Computed values

| Formula | Symmetry | System | Method | Remark | Result | experiment |
|---|---|---|---|---|---|---|
| SnAgHf₄N₂ | P6̄m2 | - | r2SCAN+rVV10 | - | DOS within ~0.2 eV of EF 0.351 states/eV per atom | - |
| Cd₅SSe₄ | I4̄ | - | HSE06 | - | cell volume per atom 28 Å3/atom | - |
| Na₄K₃RbS₄ | I4mm | - | PBEsol | - | static relative permittivity 9 | - |
| AgTl4AlSe8 | P-42m | - | SevenNet-l3i5 (machine-learned potential) | without LO-TO splitting | maximum zone-center phonon frequency (no LO-TO splitting) 328 cm^-1 | - |
| Zr2Pd2LiAg | Amm2 | - | SG4 | doubtful: the cell and its end members may not have kept one structure | energy of mixing ΔE_mix (reference states: ZrPdAg and ZrPdLi, both in space group I4mm) -17.57 meV/atom | - |
| Ge₂Si₂C | R3m | - | HSE06 | - | cell volume per atom 17 Å3/atom | - |
| CuAg₉ | P4/mmm | - | PBEsol | - | ΔEf 0.0 eV atom⁻¹ | - |
| Al4Si4As3P | Cm | - | SOGGA | - | calculated E_gap 0.9 eV | - |
| In₃AgSb₂Te₂ | P4̄m2 | - | HSE06 | - | calculated E_gap 0.4 eV | - |
| AuZn2Al6 | P-62m | - | PBEsol | - | cell volume per atom 16 Å3/atom | - |
| Ni₂PtSi₄ | R3̄m | external pressure of 9 GPa | HSEsol | - | cell volume per atom 13 Å3/atom | - |
| NbW₂VC₄ | Cmmm | - | HSE06 | - | DOS within ~0.2 eV of EF 0.381 states/eV per atom | - |
| Na2V2Br5Cl | Amm2 | - | HISS | not the ground state; doubtful | harmonic mean of the directional hole effective masses 4.179 m_e | - |
| Al₃Mo₂ | Fdd2 | - | r2SCAN | - | density 6.059 g/cc; mean NN distance 2.574 angstrom; lattice constant a 9.012 angstrom; b lattice parameter 12.63 angstrom; unit-cell parameter c 5.256 angstrom; average of the 13 shortest interatomic distances from the Mo site 2.867 angstrom | - |
| WZrGe | P6̄2m | in the TiWGe lattice | r2SCAN | - | DOS within ~0.2 eV of EF 0.822 states/eV per atom | - |
| RuB2 | Pmmn | - | r2SCAN+SOC | - | calculated E_gap 0.0 eV | band gap = 0 eV (a metal, no gap) |